DFT results

| formula | symmetry | case | method | cell volume per atom [A^3/atom] | lab value |
|---|---|---|---|---|---|
| rock-salt indium(III) nitride | No. 225 | - | SCAN | 12.5 | InN (P63mc): volume = 15.39 Å³/atom (diffraction) |
| GaAl$_{2}$As$_{3}$ | No. 156 | - | PET-MAD-S 1.6 (machine-learned potential) | 22.9 | - |
| RbY$_{2}$CuS$_{4}$ | No. 63 | - | r²SCAN+rVV10 | 23.0 | - |
| nickeline (nickel arsenide) | - | - | DFT-PBEsol | 13.9 | volume = 14.07 Å³/atom (diffraction) |
| B2NP | P3m1 | -0.5% uniaxial strain along [1-100] | GFN1-xTB (tight binding) | 8.9 | - |
| RbAsF6 | R-3 | at 3 GPa | PET-OMat-S+D3(BJ) (machine-learned potential) | 14.5 | - |
| ordered GeS$_{0.5}$Te$_{0.5}$ | No. 8 | +2% biaxial strain in the (001) plane | SevenNet-0 (machine-learned potential) | 26.7 | - |
| RbLiSO | P3m1 | - | PBE+D3 | 23.2 | - |
| ordered Zr$_{0.5}$Hf$_{0.5}$O$_{2}$ | No. 115 | +2% biaxial strain in the (001) plane | rev-vdW-DF2 | 11.5 | - |
| Y$_{2}$Ru$_{3}$Ni | No. 166 | +3% biaxial strain in the (11-20) plane | PET-OMAD-S (machine-learned potential) | 17.0 | - |
| TlAu3O2 | P-3m1 | - | DFT-PBEsol | 19.6 | - |
| Cu2ZnHfS4 | I-4 | +2% uniaxial strain along [110] | PET-OMAD-S (machine-learned potential) | 19.3 | - |
| CoNiSn$_{2}$ | No. 58 | - | DFT-PBEsol | 16.6 | - |
| ZnTlInO$_{4}$ | No. 160 | - | DFT-r2SCAN | 13.6 | - |
| ordered Ga$_{0.5}$Al$_{0.5}$Sb | No. 8 | - | DFT (LDA) | 28.3 | - |
| MoCo$_{2}$ | No. 194 | - | PET-OMat-S (machine-learned potential) | 12.0 | - |